Relaxed structures from a DFT study of Fe on Nb's site in Nb2O5 (C2/c)

They can include metastable forms and reference structures, such as a clean host or a free molecule. Learned potentials proposed many of the starting structures, and made any amorphous part.

A periodic cell (1 Fe, 19 Nb and 50 O atoms, charge -1, net moment 2 μB), relaxed in DD-RSH-CAM with forces of up to 0.29 eV/Å left:
70
Lattice="6.3972 -7.3394 0.0298 -7.8231 -2.4465 5.3619 -4.9713 -7.3394 -5.4214" pbc="T T T"
Nb -0.578 -13.53 -4.084
O -5.239 -6.704 -4.062
Nb -3.519 -11.077 -4.048
Fe -3.443 -6.035 -3.924
O -1.699 -15.018 -3.398
O -1.761 -10.113 -3.382
O 2.22 -11.99 -2.82
O -4.231 -9.557 -2.793
O -7.146 -10.049 -2.651
O -0.753 -12.489 -2.628
O -0.758 -7.592 -2.599
O -3.25 -6.978 -2.134
O -3.268 -11.969 -2.009
O 3.141 -9.465 -2.013
Nb -1.466 -11.03 -1.408
Nb 2.155 -11.001 -1.354
O 0.347 -10.421 -1.375
Nb -7.824 -8.534 -1.427
Nb -4.211 -8.513 -1.384
O -6.024 -7.928 -1.397
Nb -1.452 -6.085 -1.411
O 0.353 -5.486 -1.362
Nb -4.253 -13.511 -1.261
O -6.047 -12.866 -1.344
Nb 2.161 -6.075 -1.291
O -2.417 -14.36 -0.673
O -8.836 -11.916 -0.719
O -2.448 -9.462 -0.718
O -2.452 -4.568 -0.712
O 3.973 -7.012 -0.647
O -4.928 -10.013 -0.115
O 1.475 -7.582 -0.079
O -4.927 -5.139 -0.117
O 1.464 -2.699 -0.064
O -4.907 -14.988 0.003
O -7.845 -9.517 0.039
O -1.505 -7.083 0.045
O -7.881 -14.434 0.052
O -1.483 -11.977 0.089
O -1.481 -2.191 0.075
O -10.319 -10.099 0.615
O -3.962 -2.767 0.648
O -3.962 -12.547 0.681
O -3.963 -7.636 0.657
O 2.413 -5.209 0.67
O -6.786 -11.591 1.286
Nb -8.662 -10.989 1.269
Nb -5.008 -11.021 1.331
O -0.352 -9.161 1.334
Nb -2.171 -8.597 1.306
O -6.758 -6.726 1.323
Nb -8.571 -6.147 1.285
O -0.376 -4.307 1.329
Nb -2.165 -3.699 1.304
Nb 1.472 -8.579 1.384
Nb -4.96 -6.118 1.362
O -9.548 -7.676 1.947
O -3.149 -10.097 2.003
O -3.155 -5.211 2.003
O -5.624 -9.536 2.609
O -5.624 -4.641 2.628
O 0.759 -7.138 2.671
O -2.192 -7.582 2.757
O -8.598 -5.16 2.758
O -4.666 -7.022 3.359
O -4.654 -2.132 3.356
Nb -2.892 -10.991 3.996
O -1.089 -10.387 4.017
Nb -2.883 -6.082 4.018
Nb -5.685 -3.603 4.09

A periodic cell (1 Fe, 19 Nb and 50 O atoms, charge +4, net moment 1 μB), relaxed in DD-RSH-CAM with forces of up to 0.23 eV/Å left:
70
Lattice="6.3972 -7.3394 0.0298 -7.8231 -2.4465 5.3619 -4.9713 -7.3394 -5.4214" pbc="T T T"
Nb -0.93 -13.377 -4.084
Nb -3.497 -10.869 -4.078
O 1.087 -14.021 -4.026
O -1.694 -10.071 -3.423
O -1.738 -14.946 -3.309
Fe -3.743 -5.828 -3.229
O 1.896 -11.533 -2.861
O -4.192 -9.442 -2.887
O -0.854 -7.547 -2.689
O -0.718 -12.426 -2.602
O -7.149 -10.033 -2.606
O -3.223 -11.808 -2.11
O 3.181 -9.475 -1.97
O -3.345 -6.986 -1.882
Nb -4.119 -13.21 -1.368
Nb -7.849 -8.573 -1.44
Nb -1.371 -6.082 -1.369
Nb 2.205 -6.109 -1.379
O 0.378 -5.48 -1.36
O -5.989 -12.916 -1.307
Nb -1.37 -10.944 -1.338
Nb -4.268 -8.614 -1.303
O -6.066 -7.971 -1.341
O 0.396 -10.312 -1.186
Nb 2.218 -10.745 -0.94
O -2.612 -14.409 -0.677
O -8.853 -11.915 -0.745
O -2.448 -9.469 -0.708
O 3.963 -7.021 -0.671
O -2.459 -4.531 -0.65
O -4.922 -10.146 -0.161
O -4.892 -5.201 -0.227
O 1.514 -2.608 -0.16
O 1.49 -7.541 -0.056
O -7.804 -14.487 0.043
O -1.56 -12.019 0.046
O -8.04 -9.57 0.055
O -10.916 -8.707 0.073
O -1.462 -7.09 0.098
O -1.442 -2.203 0.109
O -10.646 -9.807 0.396
O -4.031 -12.676 0.63
O -3.963 -7.738 0.651
O 2.457 -5.154 0.696
O -3.957 -2.701 0.742
O -6.783 -6.806 1.241
Nb -4.963 -6.217 1.233
Nb -8.357 -11.098 1.286
O -0.365 -9.208 1.34
Nb -2.139 -8.57 1.293
Nb -8.577 -6.2 1.3
O -6.674 -11.673 1.415
Nb -4.824 -11.025 1.381
O -0.285 -4.292 1.398
Nb -2.066 -3.746 1.363
Nb 1.344 -8.423 1.473
O -3.163 -10.14 1.982
O -3.139 -5.213 1.994
O -9.739 -7.598 2.099
O -5.713 -4.671 2.296
O -5.646 -9.545 2.527
O 0.716 -7.06 2.671
O -8.592 -5.149 2.712
O -2.191 -7.602 2.777
O -4.676 -7.011 3.323
O -4.687 -2.177 3.302
Nb -5.617 -3.789 3.773
O -7.402 -3.097 3.936
Nb -2.805 -10.986 4.048
Nb -2.837 -6.135 3.992

A periodic cell (1 Fe, 19 Nb and 50 O atoms, charge +4, net moment 3 μB), relaxed in DD-RSH-CAM with forces of up to 0.28 eV/Å left:
70
Lattice="6.3972 -7.3394 0.0298 -7.8231 -2.4465 5.3619 -4.9713 -7.3394 -5.4214" pbc="T T T"
Nb -0.923 -13.39 -4.071
Nb -3.489 -10.882 -4.044
O -5.328 -6.751 -4.017
O -1.665 -10.093 -3.381
O -1.715 -14.978 -3.3
Fe -3.656 -5.983 -3.308
O 2.007 -11.666 -2.861
O -4.195 -9.475 -2.838
O -0.821 -7.584 -2.657
O -0.726 -12.459 -2.584
O -7.154 -10.056 -2.585
O -3.2 -11.803 -2.1
O 3.201 -9.496 -1.965
O -3.31 -7.042 -1.869
Nb -4.114 -13.212 -1.394
Nb -7.86 -8.586 -1.411
Nb -1.344 -6.124 -1.359
Nb 2.227 -6.132 -1.376
O -5.982 -12.893 -1.343
Nb -1.346 -10.96 -1.322
Nb -4.256 -8.644 -1.258
O -6.076 -8.029 -1.269
O 0.4 -5.503 -1.346
O 0.438 -10.369 -1.218
Nb 2.256 -10.817 -0.964
O -2.587 -14.409 -0.7
O -8.829 -11.936 -0.727
O -2.43 -9.491 -0.681
O 3.977 -7.038 -0.669
O -2.441 -4.565 -0.657
O -5.21 -15.343 -0.565
O -4.882 -5.23 -0.184
O -4.901 -10.185 -0.145
O 1.518 -7.567 -0.069
O -11.088 -8.873 0.002
O 1.56 -2.484 -0.043
O -7.787 -14.496 0.054
O -1.534 -12.037 0.063
O -8.167 -9.595 0.079
O -1.44 -7.111 0.115
O -1.431 -2.225 0.119
O -4.01 -12.703 0.621
O -3.945 -7.763 0.675
O 2.469 -5.152 0.7
O -3.932 -2.742 0.727
Nb -8.339 -11.134 1.306
O -0.338 -9.221 1.343
Nb -2.121 -8.594 1.31
O -6.768 -6.833 1.26
Nb -8.567 -6.233 1.297
Nb -4.959 -6.244 1.267
O -6.651 -11.71 1.414
Nb -4.8 -11.07 1.393
O -0.267 -4.293 1.389
Nb -2.063 -3.761 1.382
Nb 1.374 -8.449 1.455
O -3.145 -10.166 1.99
O -3.119 -5.232 2.005
O -9.695 -7.668 2.053
O -5.684 -4.703 2.374
O -5.625 -9.564 2.53
O 0.761 -7.032 2.619
O -8.594 -5.193 2.715
O -2.167 -7.624 2.792
O -4.647 -7.026 3.336
O -4.69 -2.173 3.296
Nb -5.604 -3.77 3.82
O -7.405 -3.127 3.926
Nb -2.83 -6.136 4.003
Nb -2.807 -11.019 4.053

A periodic cell (1 Fe, 19 Nb and 50 O atoms, charge +6, net moment 1 μB), relaxed in DD-RSH-CAM with forces of up to 0.23 eV/Å left:
70
Lattice="6.3972 -7.3394 0.0298 -7.8231 -2.4465 5.3619 -4.9713 -7.3394 -5.4214" pbc="T T T"
Nb -1.068 -13.528 -4.081
Nb -3.499 -10.883 -4.056
O -5.621 -7.197 -4.118
O -1.638 -10.149 -3.393
Fe -4.208 -6.214 -3.376
O -1.781 -15.043 -3.26
O 2.028 -11.774 -2.824
O -4.179 -9.542 -2.825
O -0.654 -12.51 -2.695
O -0.874 -7.622 -2.694
O -7.11 -10.053 -2.618
O -3.189 -11.916 -2.15
O 3.233 -9.497 -1.977
O -3.367 -7.045 -1.931
Nb -1.283 -10.857 -1.497
Nb -4.129 -13.276 -1.385
O -6.033 -12.868 -1.368
Nb -7.881 -8.573 -1.379
Nb 2.16 -6.106 -1.413
O 0.339 -5.552 -1.413
O 0.472 -10.338 -1.346
Nb -4.271 -8.665 -1.251
O -6.068 -8.046 -1.305
Nb -1.415 -6.216 -1.35
Nb 2.309 -10.838 -1
O -2.443 -4.6 -0.75
O -2.494 -14.36 -0.718
O -8.782 -11.985 -0.724
O -2.376 -9.507 -0.739
O 3.965 -7.022 -0.702
O -4.881 -5.21 -0.164
O -4.882 -10.182 -0.124
O -1.384 -11.931 0.01
O 1.529 -7.51 -0.005
O 1.579 -2.416 -0.011
O -6.259 -15.1 0.11
O -7.467 -14.693 0.051
O -8.117 -9.624 0.082
O -1.421 -7.137 0.13
O -1.424 -2.226 0.082
O -3.947 -12.68 0.596
O -3.916 -7.777 0.642
O 2.523 -5.104 0.595
O -3.939 -2.751 0.699
O -10.363 -8.207 1.059
Nb -8.372 -5.926 1.119
O -6.728 -6.874 1.217
Nb -4.968 -6.268 1.249
Nb -8.321 -11.143 1.266
O -0.351 -9.292 1.307
Nb -2.135 -8.643 1.32
O -0.249 -4.319 1.317
Nb -1.982 -3.618 1.303
O -6.648 -11.763 1.408
Nb -4.826 -11.102 1.399
Nb 1.328 -8.508 1.446
O -9.556 -7.664 1.884
O -3.145 -10.179 2.011
O -3.064 -5.229 1.989
O -5.654 -4.721 2.406
O -5.639 -9.594 2.529
O 0.713 -7.14 2.693
O -8.543 -5.146 2.688
O -2.146 -7.646 2.772
O -4.613 -7.032 3.31
O -4.669 -2.187 3.342
Nb -2.826 -5.966 3.704
Nb -5.652 -3.737 3.831
Nb -2.806 -10.944 4.013
O -1.017 -10.377 3.963

A periodic cell (1 Fe, 19 Nb and 50 O atoms, charge +6, net moment 5 μB), relaxed in DD-RSH-CAM with forces of up to 0.44 eV/Å left:
70
Lattice="6.3972 -7.3394 0.0298 -7.8231 -2.4465 5.3619 -4.9713 -7.3394 -5.4214" pbc="T T T"
Nb -3.426 -10.953 -4.124
O -5.643 -6.99 -4.054
Nb -0.958 -13.691 -4.012
O -1.64 -10.13 -3.394
O -1.821 -15.12 -3.207
Fe -4.217 -6.331 -3.175
O -4.169 -9.551 -2.856
O 2.024 -11.82 -2.844
O -0.748 -12.506 -2.664
O -0.832 -7.616 -2.651
O -7.108 -10.085 -2.598
O -3.214 -11.891 -2.161
O 3.232 -9.502 -1.97
O -3.3 -7.125 -1.816
Nb -1.265 -10.915 -1.5
Nb -4.128 -13.251 -1.404
O -6.031 -12.835 -1.447
O 0.472 -10.358 -1.351
Nb -7.865 -8.586 -1.35
Nb 2.208 -6.07 -1.379
O 0.376 -5.543 -1.375
Nb -4.243 -8.783 -1.26
O -6.071 -8.09 -1.262
Nb -1.38 -6.21 -1.316
Nb 2.313 -10.865 -0.997
O -8.776 -11.974 -0.785
O -2.414 -4.584 -0.759
O -2.521 -14.375 -0.713
O -2.395 -9.544 -0.72
O 4.008 -6.96 -0.681
O -4.898 -5.247 -0.233
O -6.315 -14.89 -0.079
O -4.899 -10.237 -0.11
O -1.407 -11.951 0.03
O 1.562 -7.508 0.019
O 1.599 -2.431 -0.042
O -7.405 -14.478 0.061
O -8.17 -9.635 0.11
O -1.412 -2.135 0.101
O -1.399 -7.128 0.169
O -3.979 -12.703 0.608
O 2.593 -5.1 0.581
O -3.933 -7.797 0.672
O -3.937 -2.756 0.68
O -10.451 -8.249 1.11
Nb -8.431 -5.943 1.126
O -6.782 -6.905 1.197
Nb -5.03 -6.309 1.192
Nb -8.335 -11.128 1.299
O -0.372 -9.294 1.31
Nb -2.152 -8.626 1.321
O -0.221 -4.295 1.269
Nb -1.93 -3.538 1.262
O -6.659 -11.77 1.421
Nb -4.853 -11.117 1.445
Nb 1.31 -8.516 1.455
O -9.608 -7.704 1.9
O -3.057 -5.178 1.862
O -3.148 -10.181 2.025
O -5.642 -4.739 2.354
O -5.615 -9.589 2.575
O 0.699 -7.136 2.694
O -8.554 -5.158 2.7
O -2.165 -7.632 2.788
O -4.601 -6.988 3.257
O -4.685 -2.215 3.344
Nb -2.846 -5.855 3.536
Nb -5.643 -3.765 3.796
O -1.015 -10.367 3.942
Nb -2.783 -10.902 3.979

A periodic cell (20 Nb and 50 O atoms), relaxed in HSE06 with forces of up to 0.19 eV/Å left:
70
Lattice="6.3972 -7.3394 0.0298 -7.8231 -2.4465 5.3619 -4.9713 -7.3394 -5.4214" pbc="T T T"
Nb -0.72 -13.488 -4.084
Nb -3.526 -11.037 -4.078
O -5.327 -6.77 -4.085
Nb -3.515 -6.135 -4.078
O -1.738 -15.009 -3.407
O -1.735 -10.107 -3.41
O 2.165 -11.968 -2.821
O -4.228 -9.519 -2.846
O -0.749 -12.478 -2.617
O -7.136 -10.034 -2.637
O -0.745 -7.578 -2.618
O -3.239 -11.892 -2.047
O 3.163 -9.455 -2.008
O -3.236 -7.003 -2.045
Nb -4.23 -13.408 -1.381
O -6.039 -12.783 -1.391
Nb -1.435 -10.966 -1.389
O 0.36 -10.345 -1.356
Nb -7.829 -8.518 -1.416
Nb -4.228 -8.515 -1.38
O -6.036 -7.888 -1.39
Nb -1.435 -6.081 -1.382
O 0.36 -5.441 -1.365
Nb 2.167 -10.974 -1.346
Nb 2.158 -6.072 -1.342
O -2.45 -14.341 -0.72
O -8.838 -11.891 -0.74
O -2.444 -9.445 -0.713
O 3.957 -7.002 -0.676
O -2.446 -4.559 -0.715
O -4.943 -14.939 -0.165
O -4.94 -10.04 -0.152
O 1.462 -7.602 -0.131
O -4.93 -5.15 -0.146
O 1.464 -2.708 -0.13
O -7.86 -14.414 0.057
O -1.464 -11.969 0.084
O -7.854 -9.518 0.055
O -1.451 -7.071 0.092
O -1.457 -2.183 0.091
O -3.954 -12.556 0.649
O -10.352 -10.111 0.616
O -3.948 -7.663 0.657
O 2.438 -5.221 0.676
O -3.947 -2.773 0.66
O -6.759 -11.669 1.305
Nb -8.55 -11.04 1.274
Nb -4.955 -11.032 1.319
O -0.358 -9.216 1.335
Nb -2.154 -8.6 1.319
O -6.757 -6.774 1.295
Nb -8.556 -6.144 1.28
Nb -4.955 -6.149 1.326
O -0.358 -4.324 1.33
Nb -2.158 -3.706 1.319
Nb 1.452 -8.587 1.35
O -9.565 -7.657 1.941
O -3.161 -10.114 1.984
O -3.156 -5.221 1.998
O -5.649 -4.631 2.547
O -5.651 -9.529 2.55
O 0.746 -7.068 2.568
O -2.168 -7.589 2.784
O -8.563 -5.141 2.751
O -4.663 -7.007 3.346
O -4.664 -2.11 3.347
Nb -2.867 -10.973 4.013
O -1.068 -10.342 4.033
Nb -2.857 -6.069 4.004
Nb -5.662 -3.621 4.014

A periodic cell (20 Nb and 50 O atoms), relaxed in DD-RSH-CAM with forces of up to 0.12 eV/Å left:
70
Lattice="6.3972 -7.3394 0.0298 -7.8231 -2.4465 5.3619 -4.9713 -7.3394 -5.4214" pbc="T T T"
Nb -0.889 -13.142 -4.217
Nb -3.661 -10.941 -3.991
Nb -3.17 -5.961 -3.957
O -0.34 -14.914 -3.751
O -1.781 -10.082 -3.361
O -1.724 -14.947 -3.308
O 2.122 -12.112 -2.818
O -4.273 -9.495 -2.803
O -7.174 -9.994 -2.661
O -0.785 -12.399 -2.572
O -0.767 -7.594 -2.601
O -3.285 -11.909 -2.032
O 3.132 -9.514 -2.044
O -3.224 -7.02 -2.041
Nb -1.411 -10.92 -1.475
Nb -4.193 -13.442 -1.359
O -6.021 -12.825 -1.409
O 0.392 -10.332 -1.389
Nb -7.808 -8.544 -1.361
Nb 2.164 -6.113 -1.384
Nb 2.144 -10.997 -1.329
Nb -4.216 -8.511 -1.287
Nb -1.4 -6.121 -1.301
O 0.353 -5.488 -1.326
O -6.03 -7.945 -1.242
O 3.893 -6.976 -0.759
O -2.408 -14.337 -0.684
O -8.874 -11.923 -0.71
O -2.492 -9.446 -0.69
O -2.443 -4.609 -0.712
O -4.904 -14.967 -0.125
O -4.927 -10.065 -0.124
O 1.466 -7.597 -0.086
O -4.936 -5.136 -0.114
O 1.408 -2.657 -0.055
O -1.495 -2.24 0.006
O -7.726 -14.429 0.087
O -1.432 -11.892 0.094
O -7.883 -9.537 0.097
O -1.436 -7.106 0.151
O -3.944 -12.573 0.636
O -3.96 -2.788 0.621
O -10.363 -10.095 0.654
O -3.957 -7.653 0.68
O 2.36 -5.152 0.687
Nb -8.443 -5.939 1.189
O -6.778 -11.672 1.286
Nb -4.986 -11.068 1.33
Nb -8.569 -11.039 1.28
O -0.396 -9.242 1.346
Nb -2.207 -8.624 1.301
O -6.731 -6.73 1.321
O -0.428 -4.323 1.347
Nb -2.203 -3.65 1.287
Nb 1.359 -8.624 1.351
Nb -4.947 -6.116 1.369
O -3.204 -10.128 1.999
O -9.447 -7.611 1.957
O -3.176 -5.189 2.016
O -5.696 -9.541 2.51
O 0.831 -7.13 2.589
O -5.66 -4.63 2.601
O -8.562 -5.077 2.728
O -2.219 -7.588 2.783
O -4.691 -7.019 3.357
O -4.66 -2.141 3.374
Nb -2.805 -6.071 3.919
Nb -2.874 -10.946 3.985
O -1.1 -10.348 4.101
Nb -5.651 -3.634 4.073

A periodic cell (1 Fe, 19 Nb and 50 O atoms, charge +7, net moment 2 μB), relaxed in HSE06 with forces of up to 0.43 eV/Å left:
70
Lattice="6.3972 -7.3394 0.0298 -7.8231 -2.4465 5.3619 -4.9713 -7.3394 -5.4214" pbc="T T T"
Nb -0.859 -13.17 -4.229
Nb -3.619 -10.821 -4.021
O -6.468 -8.084 -4.04
O -1.417 -15.095 -3.52
O -3.804 -7.024 -3.545
O -1.689 -10.078 -3.335
O 2.048 -11.88 -2.814
O -4.298 -9.537 -2.793
O -0.69 -12.496 -2.592
O -7.186 -10.159 -2.551
O -0.857 -7.519 -2.561
O -3.634 -7.069 -2.372
O -3.188 -11.854 -2.145
O 3.235 -9.494 -1.968
Nb -4.093 -13.426 -1.613
O -5.927 -12.916 -1.533
Nb -1.384 -10.963 -1.403
Nb 2.281 -6.178 -1.445
Nb -1.172 -5.87 -1.43
O 0.367 -10.321 -1.261
Nb -7.972 -8.678 -1.335
O 0.521 -5.3 -1.299
Nb 2.128 -11.092 -1.193
O -6.197 -8.157 -1.112
Nb -4.523 -9.082 -1.027
O -2.477 -14.401 -0.779
O -8.774 -12.045 -0.817
O 4.027 -6.906 -0.781
O -2.504 -9.524 -0.708
O -2.363 -4.498 -0.728
O -4.771 -15.135 -0.526
O 1.552 -7.631 -0.263
O -5.042 -10.558 -0.19
O -4.868 -5.263 -0.17
O -1.474 -7.009 0.024
O 1.589 -2.322 0.04
O -7.511 -14.525 0.091
O -1.513 -11.992 0.113
O -8.514 -9.693 0.101
O -1.528 -1.711 0.424
O -4.001 -7.838 0.537
O 2.525 -5.096 0.648
O -3.891 -2.833 0.634
O -4.001 -12.838 0.749
Nb -2.058 -8.45 1.099
Fe -4.65 -14.644 1.19
O -0.352 -9.299 1.191
Nb 1.378 -8.669 1.203
O -0.35 -4.225 1.176
O -6.673 -6.883 1.34
Nb -4.886 -6.298 1.336
Nb -8.336 -6.015 1.344
Nb -8.414 -11.113 1.435
Nb -2.2 -3.764 1.354
O -6.71 -11.773 1.502
Nb -4.879 -11.248 1.647
O -3.151 -10.194 2.01
O -9.413 -7.571 2.037
O -3.111 -5.31 1.971
O 1.024 -7.045 2.304
O -5.663 -9.529 2.387
O -5.659 -4.687 2.445
O -2.142 -7.666 2.699
O -8.429 -5.13 2.904
O -4.667 -2.121 3.144
O -4.566 -7.05 3.277
Nb -2.662 -10.769 3.817
Nb -2.738 -6.166 3.948
Nb -5.478 -3.729 3.878
O -0.947 -10.275 4.017

A periodic cell (1 Fe, 19 Nb and 50 O atoms, charge +5, net moment 2 μB), relaxed in HSE06 with forces of up to 0.47 eV/Å left:
70
Lattice="6.3972 -7.3394 0.0298 -7.8231 -2.4465 5.3619 -4.9713 -7.3394 -5.4214" pbc="T T T"
Nb -3.499 -10.989 -4.127
O -5.613 -6.971 -4.082
Nb -0.951 -13.681 -4.014
O -1.661 -10.124 -3.402
Fe -4.145 -6.316 -3.279
O -1.803 -15.136 -3.239
O -4.199 -9.545 -2.865
O 2.101 -11.91 -2.743
O -0.76 -12.498 -2.647
O -7.121 -10.108 -2.583
O -0.796 -7.63 -2.622
O -3.243 -11.888 -2.177
O 3.24 -9.458 -1.966
O -3.282 -7.099 -1.848
Nb -4.138 -13.298 -1.454
O -6.042 -12.823 -1.466
Nb -1.276 -10.894 -1.505
Nb 2.188 -6.076 -1.384
O 0.37 -5.494 -1.38
O 0.416 -10.264 -1.303
Nb -4.233 -8.745 -1.275
Nb -7.86 -8.585 -1.35
O -6.074 -8.048 -1.267
Nb -1.389 -6.183 -1.295
Nb 2.271 -10.96 -1.233
O -8.787 -11.975 -0.762
O -2.517 -14.374 -0.727
O -2.42 -9.517 -0.716
O 4.003 -6.936 -0.681
O -2.388 -4.584 -0.736
O -4.93 -5.231 -0.205
O -4.932 -10.222 -0.134
O -1.414 -11.936 0.044
O 1.546 -7.546 -0.032
O 1.558 -2.44 -0.042
O -8.125 -9.641 0.122
O -1.378 -2.104 0.12
O -6.184 -14.65 0.17
O -7.346 -14.418 0.159
O -1.385 -7.111 0.204
O -3.989 -12.72 0.611
O 2.572 -5.113 0.591
O -3.926 -7.783 0.683
O -3.909 -2.789 0.676
O -10.346 -8.357 1.065
Nb -8.439 -5.938 1.133
O -6.806 -6.935 1.208
Nb -5.042 -6.303 1.206
O -0.279 -4.319 1.233
Nb -2.031 -3.523 1.231
Nb -8.33 -11.146 1.317
O -0.367 -9.324 1.318
Nb -2.136 -8.616 1.343
O -6.65 -11.83 1.426
Nb -4.85 -11.123 1.412
Nb 1.372 -8.629 1.374
O -9.538 -7.756 1.863
O -3.095 -5.212 1.861
O -3.142 -10.18 1.997
O -5.685 -4.739 2.371
O -5.64 -9.578 2.544
O 0.718 -7.16 2.65
O -8.549 -5.166 2.73
O -2.16 -7.661 2.855
O -4.614 -6.99 3.275
O -4.686 -2.215 3.353
Nb -2.86 -5.865 3.548
Nb -5.668 -3.754 3.818
O -1.022 -10.319 3.947
Nb -2.801 -10.896 3.985

A periodic cell (1 Fe, 19 Nb and 50 O atoms, charge -1, net moment 4 μB), relaxed in HSE06 with forces of up to 0.19 eV/Å left:
70
Lattice="6.3972 -7.3394 0.0298 -7.8231 -2.4465 5.3619 -4.9713 -7.3394 -5.4214" pbc="T T T"
Nb -0.638 -13.531 -4.067
Nb -3.521 -11.051 -4.074
O -5.34 -6.806 -4.045
Fe -3.49 -6.191 -3.884
O -1.729 -15.023 -3.386
O -1.747 -10.117 -3.399
O 2.159 -11.952 -2.813
O -4.24 -9.52 -2.833
O -0.746 -12.477 -2.59
O -7.134 -10.053 -2.607
O -0.749 -7.593 -2.586
O -3.26 -11.887 -2.047
O 3.16 -9.443 -2.011
O -3.24 -7.01 -2.023
Nb -4.208 -13.406 -1.377
Nb -1.41 -10.991 -1.395
Nb -7.82 -8.54 -1.421
Nb -4.226 -8.541 -1.356
O -6.042 -7.887 -1.372
Nb -1.439 -6.08 -1.376
O -6.026 -12.846 -1.332
Nb 2.168 -10.992 -1.348
O 0.363 -10.328 -1.338
Nb 2.157 -6.079 -1.313
O 0.36 -5.445 -1.347
O -2.517 -14.382 -0.683
O -8.818 -11.921 -0.743
O -2.443 -9.452 -0.707
O 3.959 -7.001 -0.653
O -2.445 -4.554 -0.697
O -4.898 -15.018 -0.193
O -4.943 -10.039 -0.135
O 1.467 -7.606 -0.122
O -4.94 -5.142 -0.132
O 1.445 -2.707 -0.122
O -7.846 -14.435 0.084
O -1.473 -11.985 0.078
O -7.829 -9.512 0.064
O -1.46 -7.068 0.1
O -1.462 -2.182 0.1
O -10.298 -10.169 0.588
O -3.966 -12.562 0.67
O -3.96 -7.652 0.679
O 2.409 -5.21 0.671
O -3.945 -2.767 0.684
O -6.771 -11.652 1.287
Nb -8.633 -11.005 1.279
Nb -4.999 -11.049 1.338
O -0.355 -9.213 1.344
Nb -2.167 -8.603 1.318
O -6.769 -6.763 1.306
Nb -8.596 -6.156 1.306
O -0.369 -4.328 1.347
Nb -2.166 -3.707 1.325
Nb 1.453 -8.583 1.371
Nb -4.978 -6.128 1.354
O -3.153 -10.105 2.002
O -9.523 -7.661 1.994
O -3.14 -5.223 2
O -5.65 -9.528 2.57
O 0.752 -7.05 2.554
O -5.631 -4.639 2.592
O -2.166 -7.598 2.792
O -8.568 -5.14 2.773
O -4.659 -7.015 3.365
O -4.667 -2.108 3.355
Nb -2.881 -10.978 4.013
O -1.08 -10.335 4.025
Nb -2.874 -6.098 4.027
Nb -5.684 -3.595 4.068

A periodic cell (1 Fe, 19 Nb and 50 O atoms, charge +6, net moment 5 μB), relaxed in DD-RSH-CAM with forces of up to 0.24 eV/Å left:
70
Lattice="6.3972 -7.3394 0.0298 -7.8231 -2.4465 5.3619 -4.9713 -7.3394 -5.4214" pbc="T T T"
Nb -1.069 -13.537 -4.083
Nb -3.509 -10.897 -4.06
O -5.636 -7.24 -4
O -1.64 -10.143 -3.395
Fe -4.184 -6.196 -3.425
O -1.812 -15.03 -3.24
O 1.981 -11.78 -2.815
O -4.177 -9.557 -2.82
O -0.658 -12.505 -2.702
O -0.856 -7.618 -2.687
O -7.111 -10.048 -2.619
O -3.198 -11.927 -2.149
O 3.217 -9.504 -1.982
O -3.354 -7.039 -1.951
Nb -1.286 -10.856 -1.507
Nb -4.145 -13.279 -1.38
O -6.045 -12.848 -1.372
Nb -7.873 -8.563 -1.379
Nb 2.165 -6.113 -1.405
O 0.347 -5.549 -1.405
O 0.456 -10.329 -1.333
Nb -4.255 -8.646 -1.272
O -6.063 -8.031 -1.33
Nb -1.412 -6.208 -1.348
Nb 2.305 -10.83 -1.002
O -2.452 -4.601 -0.757
O -2.492 -14.358 -0.714
O -8.8 -11.985 -0.733
O -2.388 -9.501 -0.749
O 3.994 -7.023 -0.673
O -4.895 -5.213 -0.169
O -4.888 -10.171 -0.129
O -7.405 -14.713 0.033
O -1.396 -11.929 0.007
O 1.535 -7.514 0.004
O 1.57 -2.433 -0.01
O -6.169 -15.05 0.09
O -8.118 -9.623 0.079
O -1.422 -7.131 0.133
O -1.43 -2.23 0.071
O -3.955 -12.687 0.599
O -3.92 -7.77 0.636
O 2.534 -5.103 0.597
O -3.942 -2.756 0.703
O -10.328 -8.219 1.047
Nb -8.371 -5.924 1.111
O -6.735 -6.876 1.208
Nb -4.971 -6.265 1.245
Nb -8.323 -11.135 1.27
O -0.36 -9.29 1.315
Nb -2.14 -8.639 1.316
O -0.26 -4.322 1.308
Nb -1.993 -3.612 1.303
O -6.65 -11.76 1.391
Nb -4.833 -11.092 1.384
Nb 1.322 -8.51 1.46
O -9.537 -7.671 1.88
O -3.144 -10.177 2.01
O -3.07 -5.232 1.99
O -5.666 -4.724 2.406
O -5.637 -9.602 2.538
O 0.685 -7.151 2.707
O -8.54 -5.142 2.69
O -2.153 -7.646 2.771
O -4.617 -7.041 3.315
O -4.671 -2.193 3.337
Nb -2.827 -5.975 3.705
Nb -5.633 -3.747 3.836
Nb -2.787 -10.959 3.993
O -7.408 -3.041 3.975
